r2SCAN+rVV10 run on ternary skutterudite Ge3Ir2Se3 (space group R-3), (10-11) surface finished: work function = 4.8 eV
GGA-PBEsol run on fcc palladium, (1 1 1) surface finished: work function = 5.4 eV [measured: work function = 5.9 eV ((111) face)]
r²SCAN run on Ni3RhSi4 (space group P21/m), (0 1 1) surface, treated as non-magnetic finished: work function = 4.7 eV
r²SCAN run on La3Mg7Sn4 (space group C2/m), (1 1 2) surface finished: work function = 3.6 eV
r2SCAN+rVV10 run on AcIr2In2 (space group P4/nmm), (112) surface finished: work function = 4.0 eV
r²SCAN run on CrAl3 (space group Pm-3m), (1 1 1) surface finished: work function = 4.4 eV
r²SCAN run on Ba2NbO4 (space group I4/mmm), (0 0 1) surface finished: work function = 2.3 eV
r²SCAN run on Zr5Ge4 (space group P41212), (2 1 0) surface finished: work function = 3.8 eV
r²SCAN run on Ti2Ge3 (space group Cmce), (0 1 0) surface finished: work function = 4.5 eV
r²SCAN run on ZrPt8 (space group I4/mmm), (1 1 0) surface finished: work function = 5.4 eV
r²SCAN run on Th4CN3 (space group I4/mmm), (100) surface finished: work function = 2.0 eV
r²SCAN run on Sc4ZnAl3 (space group R-3m), (10-11) surface finished: work function = 3.6 eV
r²SCAN run on Fe13Ge2 (space group C2/m), (310) surface finished: work function = 4.0 eV
r²SCAN run on WRh3 (space group P63/mmc), (20-21) surface finished: work function = 4.9 eV
r2SCAN+rVV10 run on CoAl6 (space group Cmcm), (2 2 1) surface, treated as non-magnetic finished: work function = 4.3 eV
r²SCAN run on dinickel germanide (space group P63/mmc), (10-13) surface, treated as non-magnetic finished: work function = 4.7 eV
r²SCAN run on Nb4Co4Si7 (space group I4/mmm), (2 1 1) surface, treated as non-magnetic finished: work function = 4.5 eV
r²SCAN run on Sr2Si3 (space group Cmcm), (1 3 1) surface finished: work function = 3.2 eV
r²SCAN run on Ti3O2 (space group R-3c), (01-12) surface finished: work function = 2.9 eV
r²SCAN run on Ta3C2 (space group R-3m), (01-18) surface finished: work function = 3.6 eV
r²SCAN run on Sr3Ag6Cd5 (space group Immm), (0 1 1) surface finished: work function = 3.4 eV
r2SCAN+rVV10 run on Cu3GaTe4 (space group Pmn21), (2 1 0) surface finished: work function = 5.3 eV
r²SCAN run on cubic SrVO3 (space group Pm-3m), (211) surface finished: work function = 3.9 eV
r2SCAN+rVV10 run on Na13Cd2 (space group P-1), (1 1 3) surface finished: work function = 2.9 eV
r²SCAN run on Ti5Si4 (space group P41212), (2 0 1) surface finished: work function = 4.2 eV
r²SCAN run on Au2ZnAl2 (space group P-3m1), (01-11) surface finished: work function = 4.3 eV
r²SCAN run on δ′-niobium mononitride, (20-23) surface finished: work function = 3.5 eV [measured: NbN (phase not stated): work function = 3.92 eV]
r²SCAN run on Sc5MgIn3 (space group P63/mcm), (0001) surface finished: work function = 3.1 eV
r²SCAN run on DyPt2Si2 (space group P4/nmm), (1 0 1) surface finished: work function = 3.5 eV
r²SCAN run on Fe3Pd4 (space group C2/m), (111) surface finished: work function = 4.3 eV
r²SCAN run on ZnTi4N3 (space group Cmcm), (0 0 1) surface finished: work function = 3.4 eV
r²SCAN run on AcIr3Zn2 (space group P6/mmm), (21-31) surface finished: work function = 4.0 eV